Crystal	Space group	Functional	Cell volume per atom [Å³ per atom]	experiment
zinc-blende Si0.5Ge0.5	-	DFT (PBEsol)	21.3	-
1T'-tantalum(IV) telluride	-	r²SCAN+D3(BJ)	26.5	volume = 26.32 Å³/atom (diffraction)
HTaV	#8	DFT (PBEsol)	11.1	-
C3NbTa2	#164	DFT (PBEsol)	11.0	-
HfN6W3Zr2	#174	DFT (PBEsol)	11.6	-
Se8Ta3V	#12	PBE+D3(BJ)	21.0	-
AgLi3	#225	DFT (PBE)	16.3	-
Ga7P4Sb3	R3	r²SCAN+SOC	23.5	-
O6SnTiZn2	#146	MACE-MPA-0 (machine-learned potential)	11.4	-
ordered AlP0.4As0.6	#160	r2SCAN meta-GGA	21.9	-
Ge2Pb2Se3Te	#8	DFT (PBE)	29.6	-
C2HfSi	#160	DFT (PBE)	13.4	-
ReRuTi2	#225	DFT (PBE)	14.9	-
In2S3	R-3m	r²SCAN+D3(BJ)	22.4	In2S3 (R-3c): volume = 21.83 Å³/atom (diffraction)
As2Ga4PSb	#111	LAK	24.8	-
CuLiO	#139	PET-OMAD-S (machine-learned potential)	11.1	volume = 11.50 Å³/atom (diffraction)
BaSrBiSb5	P4/mmm	DFT (PBE)	31.2	-
β-cobalt metal	-	r2SCAN meta-GGA	10.8	volume = 11.13 Å³/atom (291 K, diffraction)
Ge10PbSi	#1	SCAN	21.7	-
ordered Hg0.8Zn0.2S	#160	DFT (PBE)	25.5	-
AsGa2N	#26	PET-OMat-S (machine-learned potential)	17.0	-
AuCoZr4	#97	EAM (force field)	20.5	-
BaBiSbSr3	#44	DFT (PBEsol)	38.1	-
ordered Ga0.8Al0.2P	#160	DFT (PBEsol)	20.2	-